| Formula | Space group | System | Functional | Remark | Result | experimental value |
|---|---|---|---|---|---|---|
| tetragonal yttrium oxybromide | #129 | at the lattice parameters of LaOBr | evGW0@PBEsol | - | calculated min. direct gap 5.737 eV | - |
| monoclinic indium sulfide | #12 | under biaxial strain of +3% in the (001) plane, other dimensions fixed | HSE06 | - | calculated min. direct gap 1.896 eV | unstrained In2S3 (β, I41/amd): smallest direct gap 2.0 eV (300 K, optical) |
| rhombohedral AuAgCl6 | #148 | ε_biax = -1.5% in the (0001) plane | PBEsol+D3(BJ)-ATM | - | calculated min. direct gap 0.272 eV | - |
| rhombohedral PbSc2GeO6 | #146 | at the lattice parameters of PbSc2SnO6 | optB88-vdW | - | calculated min. direct gap 2.327 eV | - |
| tetragonal CaMgBiH | #129 | - | HSE06 | - | calculated min. direct gap 1.299 eV; hole eff. mass (directional harmonic avg.) 0.226 m₀; Hill-averaged shear modulus G_H 24.11 GPa; aggregate Young's modulus Y (VRH) 59.86 GPa; elastic modulus C11 83.96 GPa; elastic modulus C12 17.01 GPa | - |
| tetragonal Ba2IBr3 | #115 | - | TASK | - | calculated min. direct gap 6.229 eV | - |
| AlSnSbTe4 | R3m | on the lattice of ScSnSbTe4 | r2SCAN+rVV10 | doubtful: the gap is so narrow that the bands may be crossed or inverted | calculated min. direct gap 0.538 eV | - |
| Pb2SeTe | R-3m | +1.5% biaxial strain in the (0001) plane | r²SCAN | - | calculated min. direct gap 0.872 eV | unstrained PbSe0.5Te0.5 (alloy, Fm-3m): band gap 0.3 eV (300 K, optical gap) |
| orthorhombic ScAlTa2O8 | #65 | - | HSE06 | - | calculated min. direct gap 4.006 eV | - |
| monoclinic K4HCl2Br | #10 | - | PBEsol0 | - | calculated min. direct gap 5.598 eV | - |
| trigonal In5AlAs6 | #156 | uniaxially strained by -2.25% along [1-100], zero transverse strain | HSE06 | - | calculated min. direct gap 0.710 eV; strain energy 4.666 meV atom⁻¹; stress along the uniaxial loading direction (positive for tension) -2.441 GPa | - |
| tetragonal Ba2HfS4 | #139 | ε_biax = -2.25% in the (001) plane | HSE06 | - | calculated min. direct gap 1.450 eV | - |
| AuIn4AlTe8 | P-42m | on the lattice of AgIn4AlTe8 | HSE06 | - | calculated min. direct gap 1.042 eV | - |
| monoclinic SrCaC4N4S4 | #5 | - | PBEsol | - | calculated min. direct gap 3.562 eV | - |
| BaMgPF | P4/nmm | - | HSE06 | - | calculated min. direct gap 2.480 eV | - |
| Ag3VSe4 | P-43m | - | PBEsol | - | calculated min. direct gap 0.824 eV | - |